Al3Pt2 (space group P-3m1)
functional: r²SCAN
volume: 15.9 Å³ per atom

NpPd2Ge2 (space group I4/mmm), (100) surface, 4.1 Å film
functional: mBEEF
magnetic moment: 0.85 μB per atom

Pd₃C (space group #182)
functional: r²SCAN
density: 10.46 g/cm³
mean distance to the nearest neighbour: 2.068 Å
lattice constant a: 5.040 Å
lattice constant c: 4.781 Å
mean distance from C to its 6 nearest neighbours: 2.068 Å

Ba₅Sr₃Ca₂Zn₂ (space group #44)
functional: r²SCAN
bulk modulus: 13 GPa

Sr₂RhGa₆ (space group #164), (10-10) slab, 5.2 Å thick
functional: r²SCAN
work function: 2.63 eV

CuAg₃Al₄O₈ (space group #166)
functional: HSE
energy of mixing from CuAlO2 and AgAlO2 in the R-3m structure: 10.86 meV/atom

InGa₄P₂As₃ (space group #119), lead-on-gallium substitution (next to 4 As), 1 out of 20
functional: r²SCAN
lattice constant a: 4.032 Å
lattice constant c: 28.64 Å
change in volume per atom: 2.096 %

GaTaO4 (space group C2/m), (110) surface, 7.2 Å film
functional: r²SCAN
ionization energy: 7.39 eV

Hf₂CrN₃ (space group #139)
functional: MS-B86bl
magnetic moment: 0.43 μB per atom

Ti₅Ta₃N₄ (space group #99), oxygen-on-nitrogen substitution (site 4 of 4), 1 out of 16
functional: HSE
remark: doubtful: it includes the strain energy of another functional's geometry
substitution energy: -1.03 eV

Nb₃WCN₃ (space group #156), (11-20) slab, 4.4 Å thick
functional: HSE
remark: doubtful: it includes the strain energy of another functional's geometry
surface energy: 3.50 J/m²

Al6As5Sb (space group R3), Sn substituting for Sb, 1 in 4
functional: HLE17
remark: doubtful
net spin moment of the cell: 0.979 μB

FrPbCO₃F (space group #187), (11-20) slab, 13.5 Å thick
functional: N12-SX
ionization energy: 6.28 eV

La3Y5Ge3Se5 (space group Cm)
functional: GGA-PBEsol
mean distance from La to its 6 nearest neighbours: 2.967 Å
mean distance from Y to its 6 nearest neighbours: 2.936 Å

Mn₃Co₄Ga (space group #139), (100) slab, 7.9 Å thick
functional: GGA-PBEsol
density of states within about 0.2 eV of the Fermi level: 1.019 states/eV per atom
spin polarisation near the Fermi level: 28.04 %
largest spin moment on one atom: 3.252 μB

V2AlC MAX phase (space group P63/mmc), Cl substituting for C, 1 in 8
functional: HSE
density of states within about 0.4 eV of the Fermi level: 0.394 states/eV per atom

Y₃AsS₂ (space group #164), (10-10) slab, 10.2 Å thick
functional: r2SCAN+rVV10
work function: 3.44 eV

Bi₂In₂Sb₂Te₉ (space group #8), atomically thin sheet, 1 monolayer
functional: r2SCAN+D3(BJ)
mean distance to the nearest neighbour: 2.984 Å
height between the outermost atoms: 7.434 Å
lattice constant a: 4.288 Å
lattice constant b: 22.24 Å

Na2TlPO4 (space group I-42m)
functional: r²SCAN
lattice constant a: 5.614 Å
lattice constant c: 7.344 Å

NpCu₂Ge₂ (space group #139), silver-on-copper substitution, 1 out of 10
functional: r²SCAN
remark: doubtful: it includes the strain energy of another functional's geometry
substitution energy: -0.03 eV

Ba2CdB2O6 (space group C2/m)
functional: HSE
shortest distance between two atoms: 1.370 Å

Y6GaAs2, (10-10) film, about 14 Å thick (on the ordered crystal's own axes)
functional: HSE
calculated band gap: 0.00 eV

L12 zirconium trialuminide (space group #221)
functional: r²SCAN
volume: 17.0 Å³ per atom
measured: ZrAl3 (I4/mmm): volume 17.34 Å³/atom (diffraction)

Nb₆WRh (space group #139), (100) slab, 9.1 Å thick
functional: rev-vdW-DF2
remark: doubtful: it includes the strain energy of another functional's geometry
surface energy: 2.64 J/m²

YbPdPb (space group P-62m), (10-10) surface, 6.8 Å film
functional: HSE
calculated band gap: 0.00 eV

monocalcium aluminate (space group #11), beryllium-on-aluminum substitution (site 2 of 2), 1 out of 8
functional: PBEsol+SOC
remark: doubtful
net spin moment of the cell: 0.371 μB
largest spin moment on one atom: 0.117 μB
largest orbital moment on one atom, in size: 0.002 μB

Zr4Pd2Bi3Sb3 (space group Fmm2)
functional: PET-OMat-S (machine-learned potential)
shear modulus (Hill average): 27.55 GPa
Young's modulus (Hill average): 75.05 GPa
highest zone-centre vibration of the computed cell: 173.4 cm⁻¹
energy of mixing from Zr2PdSb3 and Zr2PdBi3 in the P-4m2 structure: 19.54 meV/atom
Poisson's ratio (Hill average): 0.362
longitudinal speed of sound in a polycrystal: 3.735 km/s

ZnInGaSe₃Te (space group #1)
functional: HISS
calculated widest gap near the Fermi level: 2.278 eV
calculated gap between filled and empty levels: 2.278 eV

NbW₃CN₃ (space group #8)
functional: r²SCAN
density of states within about 0.4 eV of the Fermi level: 0.356 states/eV per atom

NaFe₂Sb₂ (space group #139), (100) slab, 6.9 Å thick
functional: SevenNet-l3i5 (machine-learned potential)
surface energy: 0.63 J/m²

Y₂In₃Al₃N₈ (space group #81), neutral interstitial oxygen, 32-atom supercell, referenced to the pure elements
functional: AM05
remark: doubtful: it includes the strain energy of another functional's geometry
formation energy: -0.28 eV

Hf2GaC (space group R-3m), (11-20) surface, 4.9 Å film
functional: HSE
calculated band gap: 0.00 eV